{"compound": "LaLuAl2O6", "space_group": "Imm2", "system": "-1% biaxial strain in the (100) plane", "method": "PBEsol", "lattice constant a [Å]": 5.313, "unit-cell parameter b [Å]": 7.380, "c lattice constant [Å]": 5.234, "theoretical density [g/cm3]": 7.505, "average nearest-neighbour interatomic distance [Å]": 1.962, "shortest La–X distance (X in the first shell) [Å]": 2.310}
{"compound": "rutile MoO2", "space_group": "P42/mnm", "method": "PBE", "lattice constant a [Å]": 4.668, "c lattice constant [Å]": 3.196, "theoretical density [g/cm3]": 6.100, "average nearest-neighbour interatomic distance [Å]": 2.012, "shortest Mo–X distance (X in the first shell) [Å]": 2.012, "longest Mo–neighbour distance in the first coordination sphere [Å]": 2.053, "lab value": "a = 4.847, c = 2.814 Å (diffraction); MoO2 (distorted rutile, P21/c): density = 6.47 g/cm³"}
{"compound": "intermetallic PdAu2In3", "space_group": "R3m", "method": "r2SCAN", "lattice constant a [Å]": 4.542, "c lattice constant [Å]": 22.31, "theoretical density [g/cm3]": 10.56, "average nearest-neighbour interatomic distance [Å]": 2.730, "shortest In–X distance (X in the first shell) [Å]": 2.692, "longest In–neighbour distance in the first coordination sphere [Å]": 3.387}
{"compound": "GeO4Si", "space_group": "P63", "method": "PBEsol", "lattice constant a [Å]": 5.077, "c lattice constant [Å]": 8.902, "theoretical density [g/cm3]": 2.753, "average nearest-neighbour interatomic distance [Å]": 1.637}
{"compound": "AlBN2", "space_group": "R3m", "system": "-2% biaxial strain in the (0001) plane", "method": "PBEsol", "lattice constant a [Å]": 2.790, "c lattice constant [Å]": 14.10, "theoretical density [g/cm3]": 3.450, "average nearest-neighbour interatomic distance [Å]": 1.630, "shortest B–X distance (X in the first shell) [Å]": 1.519, "longest B–neighbour distance in the first coordination sphere [Å]": 1.519}
{"compound": "Y2In3AlN6", "space_group": "Pmm2", "system": "at 4 GPa", "method": "PBEsol", "lattice constant a [Å]": 3.256, "unit-cell parameter b [Å]": 4.653, "c lattice constant [Å]": 9.758, "theoretical density [g/cm3]": 7.113, "average nearest-neighbour interatomic distance [Å]": 2.255, "average Y-site bond length (6 nearest neighbors) [Å]": 2.327}
{"compound": "B3BaCrO7", "space_group": "Cmme", "method": "PBE+U", "lattice constant a [Å]": 8.294, "unit-cell parameter b [Å]": 12.20, "c lattice constant [Å]": 4.664}
{"compound": "gadolinium ruthenium platinum arsenide GdRu3Pt3As4", "space_group": "P-6m2", "method": "PBE+U", "lattice constant a [Å]": 7.292, "c lattice constant [Å]": 3.954}
{"compound": "Ce2NiSi3", "space_group": "P-6m2", "method": "PBEsol", "lattice constant a [Å]": 4.032, "c lattice constant [Å]": 7.880, "theoretical density [g/cm3]": 6.335, "average nearest-neighbour interatomic distance [Å]": 2.554, "shortest Ce–X distance (X in the first shell) [Å]": 3.005, "longest Ce–neighbour distance in the first coordination sphere [Å]": 3.094}
{"compound": "AlAsIn3P3", "space_group": "P3m1", "system": "-0.75% uniaxial strain along [0001]", "method": "r2SCAN", "lattice constant a [Å]": 4.128, "c lattice constant [Å]": 13.49, "theoretical density [g/cm3]": 4.498, "average nearest-neighbour interatomic distance [Å]": 2.492, "shortest In–X distance (X in the first shell) [Å]": 2.538, "longest In–neighbour distance in the first coordination sphere [Å]": 2.621}
{"compound": "Ca2SnO4 (dicalcium stannate)", "space_group": "Pbam", "method": "PBE", "lattice constant a [Å]": 5.793, "unit-cell parameter b [Å]": 9.825, "c lattice constant [Å]": 3.303, "theoretical density [g/cm3]": 4.644, "average nearest-neighbour interatomic distance [Å]": 2.179, "shortest Sn–X distance (X in the first shell) [Å]": 2.056, "lab value": "a = 5.75, b = 9.699, c = 3.266 Å (orthorhombic Pb2PtO4-type, powder XRD, on the paper's own axes)"}
{"compound": "ClMnO3Sr2", "space_group": "P4/nmm", "system": "spins ferromagnetic", "method": "PBEsol", "lattice constant a [Å]": 3.862, "c lattice constant [Å]": 14.40, "theoretical density [g/cm3]": 4.851, "average nearest-neighbour interatomic distance [Å]": 2.247, "lab value": "ClMnO3Sr2 (P4/nmm): a = 3.842, c = 14.737 Å (diffraction)"}
{"compound": "Ga3InSe2Te2", "space_group": "P3m1", "method": "PBE+D3(BJ)", "lattice constant a [Å]": 3.995, "c lattice constant [Å]": 16.36, "theoretical density [g/cm3]": 5.414, "average nearest-neighbour interatomic distance [Å]": 2.574, "shortest Ga–X distance (X in the first shell) [Å]": 2.446, "longest Ga–neighbour distance in the first coordination sphere [Å]": 2.650}
{"compound": "FePtPdNi", "space_group": "Pmmm", "system": "+1.2% biaxial strain in the (100) plane", "method": "PBEsol", "lattice constant a [Å]": 3.561, "unit-cell parameter b [Å]": 3.834, "c lattice constant [Å]": 3.854, "theoretical density [g/cm3]": 13.13, "average nearest-neighbour interatomic distance [Å]": 2.616, "shortest Pd–X distance (X in the first shell) [Å]": 2.616}
{"compound": "BaBrNSr", "space_group": "R3m", "system": "+1.2% uniaxial strain along [0001]", "method": "PBEsol", "lattice constant a [Å]": 3.976, "c lattice constant [Å]": 23.08, "theoretical density [g/cm3]": 5.026, "average nearest-neighbour interatomic distance [Å]": 2.817, "shortest Br–X distance (X in the first shell) [Å]": 3.205, "longest Br–neighbour distance in the first coordination sphere [Å]": 3.488}
{"compound": "strontium copper oxide SrCu2O2", "space_group": "I41/amd", "method": "PBE", "lattice constant a [Å]": 5.544, "c lattice constant [Å]": 9.887, "theoretical density [g/cm3]": 5.392, "average nearest-neighbour interatomic distance [Å]": 1.985, "shortest Cu–X distance (X in the first shell) [Å]": 1.867, "longest Cu–neighbour distance in the first coordination sphere [Å]": 1.867, "lab value": "a = 5.48 Å (single crystal, X-ray diffraction), density = 5.54 g/cm³ (single crystal, X-ray density, X-ray diffraction)"}
{"compound": "Ti2CN", "space_group": "Pmmm", "system": "Pmmm order", "method": "PBEsol", "lattice constant a [Å]": 3.008, "unit-cell parameter b [Å]": 4.256, "c lattice constant [Å]": 9.029, "theoretical density [g/cm3]": 5.247, "average nearest-neighbour interatomic distance [Å]": 2.113}
{"compound": "hafnium zirconium tin sulfide HfZrSnS6", "space_group": "P3m1", "system": "-2% biaxial strain in the (0001) plane", "method": "PBE+D3(BJ)", "lattice constant a [Å]": 3.559, "c lattice constant [Å]": 17.45, "theoretical density [g/cm3]": 5.041, "average nearest-neighbour interatomic distance [Å]": 2.541, "shortest Zr–X distance (X in the first shell) [Å]": 2.541, "longest Zr–neighbour distance in the first coordination sphere [Å]": 2.542}
{"compound": "intermetallic SrPb", "space_group": "Cmcm", "method": "PBEsol", "lattice constant a [Å]": 5.038, "unit-cell parameter b [Å]": 12.19, "c lattice constant [Å]": 4.612, "theoretical density [g/cm3]": 6.913, "average nearest-neighbour interatomic distance [Å]": 3.262, "shortest Sr–X distance (X in the first shell) [Å]": 3.432, "lab value": "a = 5.018, b = 12.23, c = 4.648 Å (diffraction, on the paper's own axes)"}
{"compound": "Cu3In2AlO6", "space_group": "C2/m", "method": "PBEsol", "lattice constant a [Å]": 14.83, "unit-cell parameter b [Å]": 3.124, "c lattice constant [Å]": 6.722, "theoretical density [g/cm3]": 6.117, "average nearest-neighbour interatomic distance [Å]": 1.893, "angle β between the conventional lattice vectors a and c [°]": 108.7}
{"compound": "GaAlAsSb", "space_group": "P3m1", "system": "at 0.5 GPa", "method": "PBEsol", "lattice constant a [Å]": 4.147, "c lattice constant [Å]": 6.844, "theoretical density [g/cm3]": 4.780, "average nearest-neighbour interatomic distance [Å]": 2.503, "shortest As–X distance (X in the first shell) [Å]": 2.459, "longest As–neighbour distance in the first coordination sphere [Å]": 2.505}
{"compound": "tungsten molybdenum oxide WMoO4", "space_group": "P-6m2", "system": "-1% biaxial strain in the (0001) plane", "method": "PBE+D3(BJ)", "lattice constant a [Å]": 2.788, "c lattice constant [Å]": 10.04, "theoretical density [g/cm3]": 8.447, "average nearest-neighbour interatomic distance [Å]": 2.030, "shortest Mo–X distance (X in the first shell) [Å]": 2.025, "longest Mo–neighbour distance in the first coordination sphere [Å]": 2.025}
{"compound": "magnesium manganese vanadium oxide MgMnV4O8", "space_group": "Imm2", "method": "PBE+U", "lattice constant a [Å]": 5.967, "unit-cell parameter b [Å]": 6.108, "c lattice constant [Å]": 8.723}
{"compound": "tungsten molybdenum oxide W2MoO9", "space_group": "Cmmm", "system": "+2% uniaxial strain along [100]", "method": "PBE", "lattice constant a [Å]": 7.609, "unit-cell parameter b [Å]": 12.83, "c lattice constant [Å]": 3.826, "theoretical density [g/cm3]": 5.402, "average nearest-neighbour interatomic distance [Å]": 1.920, "shortest Mo–X distance (X in the first shell) [Å]": 1.913}